Simulation summary

With PBE+SOC, we obtain for ordered Sn$_{0.25}$Si$_{0.75}$ [R3m, No. 160] (on the lattice of GeSi3) an electronic density of states near the Fermi level (within about 0.2 eV) of 0.078 states/eV per atom.
With DFT (PBEsol), we obtain for FeB-type TiSi [Pnma, No. 62] (+0.5% uniaxial strain along [010]) an electronic density of states near the Fermi level (within about 0.2 eV) of 0.293 states/eV per atom, a strain-induced change in total energy of 0.221 meV/atom and a stress along the uniaxial loading direction (positive for tension) of 1.101 GPa.
With AM05, we obtain for RuSrO$_3$ [I4/mcm, No. 140] an electronic density of states near the Fermi level (within about 0.2 eV) of 0.594 states/eV per atom, a spin polarization near E$_F$ of -16.32 % and a largest on-site spin moment of 1.046 μ_B. As measured, RuSrO3 (Pnma) has an ordered moment of 1.4 μB (for Ru, neutron powder diffraction).
Calculations on Al$_3$Rh [Pm$\bar{3}$m, No. 221] (+2% uniaxial strain along [111], other dimensions held) with DFT (PBE) yield an electronic density of states near the Fermi level (within about 0.2 eV) of 0.336 states/eV per atom, an average Fermi velocity of 6.002 10⁵ m/s, a strain-induced change in total energy of 3.161 meV/atom and a stress along the uniaxial loading direction (positive for tension) of 3.367 GPa.
With LAK, we obtain for SbGa$_3$AlP$_5$ [R3m, No. 160] an electronic density of states near the Fermi level (within about 0.2 eV) of 0.321 states/eV per atom.
With rSCAN, we obtain for rocksalt ScP [Fm$\bar{3}$m, No. 225] (at 8 GPa) an electronic density of states near the Fermi level (within about 0.2 eV) of 0.110 states/eV per atom.
With GFN1-xTB (tight binding), we obtain for ordered Si$_{0.5}$Ge$_{0.5}$ [P6$_3$/mmc, No. 194] an electronic density of states near the Fermi level (within about 0.2 eV) of 0.460 states/eV per atom, an average Fermi velocity of 6.460 10⁵ m/s, a shear modulus (VRH average) of 35.19 GPa, a VRH Young's modulus of 94.94 GPa, an energy relative to wurtzite of 354.8 meV/atom and a polycrystalline Poisson's ratio ν (Hill average) of 0.349.
With DFT (LDA), we obtain for RuNiCu [Fmm2] (at 15 GPa) an electronic density of states near the Fermi level (within about 0.2 eV) of 1.283 states/eV per atom and an average Fermi velocity of 2.844 10⁵ m/s.
Calculations on Bi$_3$In$_5$ [R3m, No. 160] with PBE+D3(BJ) yield an electronic density of states near the Fermi level (within about 0.2 eV) of 0.494 states/eV per atom.
Calculations on WC-type NbN [P-6m2] with DFT (PBE) yield an electronic density of states near the Fermi level (within about 0.2 eV) of 0.115 states/eV per atom.
With PW91, we obtain for Co$_2$Pd [P$\bar{3}$m1, No. 164] an electronic density of states near the Fermi level (within about 0.2 eV) of 0.829 states/eV per atom, an average Fermi velocity of 3.879 10⁵ m/s, a spin polarization near E$_F$ of -60.04 % and a largest on-site spin moment of 1.800 μ_B.
Calculations on Mn6AlGaC2 [Fm-3m] with DFT (LDA) yield an electronic density of states near the Fermi level (within about 0.2 eV) of 0.803 states/eV per atom, a spin polarization near E$_F$ of -29.41 % and a largest on-site spin moment of 1.189 μ_B.